rhombohedral NbCo3NiAg (R3m, #160) was studied in HSE, where its calculated band gap equals 0.0 eV.
Within GW (G0W0@HSE06), rhombohedral CdH12TeO9 (R3, #146) (on the lattice of MgH12TeO9) is found to have a calculated band gap of 6.9 eV.
monoclinic Cs2Rb2Ag2PAs (Pm, #6) was studied in r²SCAN, where its calculated band gap equals 1.3 eV.
rhombohedral Pb3SnMgTe5 (R3m, #160) (-3% uniaxial strain along [11-20], other dimensions held) was studied in HSE, where its calculated band gap equals 0.6 eV.
Within WC, orthorhombic Ag2PdO2 (Immm, #71) (+1% biaxial strain in the (010) plane) is found to have a calculated band gap of 0.0 eV.
Within MN15-L, rhombohedral ordered Ge1.5Si1.5C2 (R3m, #160) (at 4 GPa) is found to have a calculated band gap of 0.0 eV.
Within r²SCAN, orthorhombic Cs4Ca2Cl4IBr3 (Amm2, #38) (+0.5% uniaxial strain along [010]) is found to have a calculated band gap of 5.1 eV.
Within MS-B86bl, rhombohedral digallium trisulfide (R-3m, #166) (at 4.5 GPa) (remark: doubtful: the gap is so narrow that the bands may be crossed or inverted) is found to have a calculated band gap of 0.0 eV. In the lab, Ga2S3 (monoclinic, Cc) at ambient pressure shows a band gap of 3.05 eV (single crystal, 300 K, thermoreflectance).
Within vdW-DF2, trigonal AgSnSb (P3m1, #156) (+1% biaxial strain in the (0001) plane) is found to have a calculated band gap of 0.0 eV.
monoclinic Ga4Al3In3P4Sb6 (Cm, #8) (at 6 GPa) was studied in HSEsol, where its calculated band gap equals 0.8 eV.
Within LDA, cubic RhGa2 (Fm-3m, #225) (on the lattice of RhSn2) is found to have a calculated band gap of 0.0 eV.
orthorhombic Cu2Al4AsPSe4 (C222, #21) was studied in TASK, where its calculated band gap equals 1.7 eV.